Simulation summary

Crystal  Space group  System  Functional  Remark  Result  experiment
cubic barium difluoride  -  -  r2SCAN  -  lowest zone-center optical phonon frequency (negative if imaginary) 187.2 cm⁻¹; mean κ_lat (T = 300 K) 8.348 W/m-K; direction-averaged lattice contribution to the thermal conductivity at 300 K with every element isotopically pure 8.372 W/m-K  thermal conductivity = 0.109 W/(cm K) (single crystal, 305 K)
MgScZnGa  Pmmm, no. 47  -  PET-OMat-S (machine-learned potential)  -  atomic volume 18.5 Å³ per atom  -
MgLiVO4  Cmcm  at 5 GPa  HSE06  without LO-TO splitting  top zone-centre optical mode 963 cm⁻¹  -
Na2TaBiO6  R3, no. 146  -  PBEsol  -  electron band mass 0.49 mₑ  -
VZr2Se5S  Cm, no. 8  -  LDA  doubtful: it includes the strain energy of another functional's geometry  mixing energy relative to VZr2S6 and VZr2Se6 in the P-31m structure 0.813 meV/atom  -
Bi4As2Se3S  Cm  -  PBEsol  -  atomic volume 26.3 Å³ per atom  -
TaTe2H  R3m  -  SCAN  doubtful: it includes the strain energy of another functional's geometry  heat of formation -0.42 eV atom⁻¹  -
CaAs2S4  R-3m, no. 166  -  SevenNet-l3i5+D3(BJ) (machine-learned potential)  -  heat of formation -0.70 eV atom⁻¹  -
RbBrF2  R-3m  -  PET-MAD-S 1.6 (machine-learned potential)  without LO-TO splitting  top zone-centre optical mode 479 cm⁻¹  -
Ge3Bi2SeTe5  R3m, no. 160  -  rVV10  without LO-TO splitting  top zone-centre optical mode 180 cm⁻¹  -
SrHfF6  R-3m, no. 166  -  DD-r²SCANH  -  theoretical Eg 12.21 eV  -
Zr2VRh  P4/mmm, no. 123  -  r2SCAN  -  heat of formation -0.37 eV atom⁻¹  -
C54 titanium digermanide  Fddd, no. 70  -  PET-OMat-S (machine-learned potential)  -  atomic volume 16.2 Å³ per atom  volume = 15.97 Å³/atom (diffraction)
CdMg3S2Te2  Pm, no. 6  -  r2SCAN  -  electron band mass 0.22 mₑ  -
Ca2SnSe3  P-3m1, no. 164  -  optB88-vdW  -  hole conductivity effective mass (directional harmonic mean) 0.328 mₑ  -
Sc3In2GaN6  P-3m1  -  PET-OMAD-S (machine-learned potential)  -  GH 89.78 GPa; E_VRH 233.3 GPa; c11 356.7 GPa; c12 138.5 GPa; c13 100.3 GPa; c33 352.3 GPa  -
Mg4Te5O3  R3, no. 146  -  r2SCAN  -  heat of formation -1.06 eV atom⁻¹  -
delafossite YCuO2  R-3m, no. 166  (11-20)-plane biaxial strain: -1%  MACE-MPA-0 (machine-learned potential)  -  strain energy Es 2.298 meV/atom; average in-plane stress (tensile positive) -2.321 GPa  -
NS2O  P-1, no. 2  -  rVV10  -  lowest zone-center optical phonon frequency (negative if imaginary) 38.88 cm⁻¹  -
BaZrAs2O8  C2/m, no. 12  lattice parameters set to BaTiAs2O8 values  vdW-DF2  -  theoretical Eg 3.39 eV  -
Cu2ZnSnSe3Te  Cm, no. 8  (001)-plane biaxial strain: -2.4%  r2SCAN  -  atomic volume 23.9 Å³ per atom  -
MgP2  I4122, no. 98  -  SCAN  -  heat of formation -0.47 eV atom⁻¹  -
In2Al5Sb7  I-4m2  -  PET-OMat-S+D3(BJ) (machine-learned potential)  -  atomic volume 30.7 Å³ per atom  -
RbK2CuSe2  I4/mmm  -  r2SCAN  -  lowest photon energy hν with α ≥ 10 μm⁻¹ 3.424 eV; reflectivity R(λ = 589 nm) 11.69 %; real refractive index (589 nm) 2.039; absorption index k at 589 nm 0.011; real refractive index (193 nm) 1.564; absorption index k at 193 nm 1.004  -